DFT results

Calculations on FeAl in Pm-3m (at 2.5 GPa) with PBEsol yield a theoretical band gap of 0.00 eV. In the lab, FeAl (Pm-3m) at ambient pressure shows a band gap of 0 eV (metallic, no gap).

With HSEsol, we obtain for orthorhombic Li2PdO2 in Immm, No. 71 a theoretical band gap of 3.12 eV.